With rVV10, we obtain for manganese ditelluride [P3̄m1, no. 164] (remark: without LO-TO splitting) a highest zone-center phonon of 219 cm⁻¹. Experiment gives MnTe2 (Pa-3) a highest zone-centre phonon of 183 cm⁻¹ (single crystal, polarised Raman scattering).